Calculations on Ca3Cu2O4Br2 (space group I4/mmm, No. 139) with r2SCAN+rVV10 yield a band gap pressure coefficient of 0.7 meV/GPa, a calculated bandgap volume deformation potential αV of -0.03 eV, a calculated change in the smallest direct energy gap per unit volumetric strain of 0.38 eV, a volume scaling exponent of the magnetic moment of 0.09 and a bulk modulus B of 35.6 GPa.
Calculations on Rb3(CO3)F (space group R-3c, No. 167) with r²SCAN yield a band gap pressure coefficient of 160 meV/GPa, a calculated bandgap volume deformation potential αV of -4.66 eV, a calculated change in the smallest direct energy gap per unit volumetric strain of -4.66 eV and a bulk modulus B of 29.1 GPa.
With r²SCAN, we obtain for half-Heusler ScPdSb a band gap pressure coefficient of 4.0 meV/GPa, a calculated bandgap volume deformation potential αV of -0.44 eV, a calculated change in the smallest direct energy gap per unit volumetric strain of -2.13 eV and a bulk modulus B of 109 GPa.
With r²SCAN, we obtain for Sc2SnS4 (scandium tin sulfide) (space group Cmcm, No. 63) a band gap pressure coefficient of -75.9 meV/GPa, a calculated bandgap volume deformation potential αV of 4.74 eV, a calculated change in the smallest direct energy gap per unit volumetric strain of 3.91 eV and a bulk modulus B of 62.5 GPa.
With r²SCAN, we obtain for IrF4 (iridium fluoride) (space group Fdd2, No. 43) a band gap pressure coefficient of -12.9 meV/GPa, a calculated bandgap volume deformation potential αV of 0.44 eV, a calculated change in the smallest direct energy gap per unit volumetric strain of -0.03 eV, a volume scaling exponent of the magnetic moment of 0.03 and a bulk modulus B of 33.9 GPa.
Calculations on LuRhO3 perovskite with r²SCAN yield a band gap pressure coefficient of 5.7 meV/GPa, a calculated bandgap volume deformation potential αV of -1.17 eV, a calculated change in the smallest direct energy gap per unit volumetric strain of -1.17 eV and a bulk modulus B of 204 GPa.
Calculations on demicheleite-(Cl) (BiSCl) with r2SCAN+rVV10 yield a band gap pressure coefficient of -74.8 meV/GPa, a calculated bandgap volume deformation potential αV of 1.84 eV, a calculated change in the smallest direct energy gap per unit volumetric strain of 1.70 eV and a bulk modulus B of 24.5 GPa.
With r2SCAN+U, we obtain for cubic perovskite SrMnO3 a band gap pressure coefficient of 24.7 meV/GPa, a calculated bandgap volume deformation potential αV of -4.67 eV, a calculated change in the smallest direct energy gap per unit volumetric strain of -4.67 eV, a volume scaling exponent of the magnetic moment of 0.44 and a bulk modulus B of 189 GPa. In experiments on SrMnO3 (4-layer polytype, P63/mmc), the bulk modulus is 115.6 GPa (powder, synchrotron XRD in diamond anvil cell).